Calculated properties

compound & space group & system & theory & remark & result & measured \\
\hline
Ag$_2$Rb & P6/mmm, #191 & - & r²SCAN+rVV10, for the best-conducting or the mean polarisation & - & photon energy at which transitions between bands give an ε2 of 1 for the best-conducting or the mean polarisation 1.20 eV; energy of the lowest plasmon for the best-conducting or the mean polarisation 1.22 eV & - \\
GeNTi$_2$ & P6$_3$/mmc, #194 & - & r2SCAN meta-GGA & - & spin polarisation of the current, negative for the minority spin 0.00 %; lowest plasma frequency of any direction 3.65 eV; highest plasma frequency of any direction 5.88 eV; resistivity times mean free path 10.3 10⁻¹⁶ Ω m²; resistivity times mean free path, along the best axis 8.4 10⁻¹⁶ Ω m²; resistivity times mean free path, along the worst axis 18.4 10⁻¹⁶ Ω m² & - \\
AsCdNa(001) surface & Pbca, #61 & - & r2SCAN meta-GGA & - & ionization potential 2.94 eV & - \\
Be$_3$GeP$_2$S$_2$ & P$\bar{4}$m2, #115 & - & r2SCAN meta-GGA & - & theoretical least direct gap 2.25 eV & - \\
Hf$_2$NZr & Cmmm, #65 & - & r2SCAN meta-GGA & - & density 10.88 g/cm³; energy above competing phases 6 meV/atom; cohesive energy 6.88 eV/atom; states at Fermi level 0.40 per eV per atom & - \\
C$_3$Mo$_4$N$_3$Ta$_2$ & Amm2, #38 & - & r2SCAN meta-GGA & - & shear modulus 264 GPa; Young's modulus 637 GPa & - \\
LiS$_2$V & P6$_3$/mmc, #194 & - & r2SCAN meta-GGA & - & volume 14.9 Å³ per atom & LiS2V (P-3m1): volume = 15.19 Å³/atom (diffraction) \\
CaCuFS & P4/nmm, #129 & - & r2SCAN meta-GGA & - & energy of formation -2.29 eV per atom & - \\
HgGa2SiP4 & I-42m & (110) surface & r2SCAN meta-GGA & - & surface energy 0.81 J/m² & - \\
N$_2$SY$_3$ & P$\bar{3}$m1, #164 & - & r2SCAN meta-GGA & - & energy of formation -2.06 eV per atom & - \\
BaH$_3$Na & Pnma, #62 & - & HSE06 hybrid DFT & - & scattering efficiency of the strongest Raman line above 50 cm⁻¹ in HSE06 216.2 10⁻⁹ per cm and steradian; scattering efficiency of all the Raman lines above 50 cm⁻¹, longitudinal ones aside, in HSE06 715.6 10⁻⁹ per cm and steradian; share of the strongest Raman line in the spectrum's area, in HSE06 30 %; highest vibration at Γ, without the longitudinal shift, in HSE06 1036 cm⁻¹ & - \\
Ga$_4$GeHfO$_{14}$Sn$_2$ & P1, #1 & - & HSE06 hybrid DFT & - & theoretical least direct gap 4.15 eV; density 6.94 g/cm³; energy above competing phases 81 meV/atom & - \\
In7B6Se6 & R-3 & - & r2SCAN meta-GGA & - & net moment 0.00 μB per atom & - \\
In$_{17}$N$_{18}$Sc(02$\bar{2}$1) surface & R3m, #160 & - & r²SCAN+rVV10 & may be polar & surface energy 1.89 J/m² & - \\
CdCs$_2$GeTe$_4$ & Pca2$_1$, #29 & - & r²SCAN+rVV10 & - & shear modulus 8 GPa; Young's modulus 22 GPa & - \\
Cu$_2$Sc$_2$Si$_3$ & Cmcm, #63 & - & r2SCAN meta-GGA & - & volume 15.3 Å³ per atom & - \\
Be$_2$GeO$_4$ & I$\bar{4}$2d, #122 & - & PBE0 & - & theoretical band gap 6.77 eV & - \\
GdB3O6 & Cc & - & r2SCAN meta-GGA & - & energy above competing phases 105 meV/atom & - \\
CHf$_4$N$_3$ & Pm$\bar{3}$m, #221 & - & r2SCAN meta-GGA & - & contrast of the reflectance between polarisations at 532 nm 0 points & - \\
LiMoO$_2$ & P$\bar{1}$, #2 & - & HSE06 hybrid DFT & - & theoretical band gap 1.67 eV & - \\
cubic YOF & F-43m & - & r²SCAN, harmonic & - & lowest optical phonon at Γ (negative if imaginary) by r2SCAN 268 cm⁻¹; highest phonon at Γ without the LO shift by r2SCAN 434 cm⁻¹; lowest phonon among the waves that double the cell (negative if imaginary) by r2SCAN 129 cm⁻¹; most imaginary phonon (negative, or 0 if there is none) by r2SCAN 0 cm⁻¹; top of the phonon spectrum by r2SCAN 564 cm⁻¹; mean phonon frequency by r2SCAN 304 cm⁻¹ & - \\
HN$_{13}$O$_4$Sc$_{18}$ & P4/mmm, #123 & - & r²SCAN, for the best-conducting or the mean polarisation & - & energy of the lowest plasmon for the best-conducting or the mean polarisation 2.07 eV & - \\
Cd$_2$HgMg$_4$Sb$_{16}$Zn & P1, #1 & - & perturbation theory (r²SCAN) & - & electronic permittivity, as AMSET was given it 11.8 & - \\
MgTeO4 & Cmmm & - & HSE06 hybrid DFT & - & theoretical band gap 2.94 eV & - \\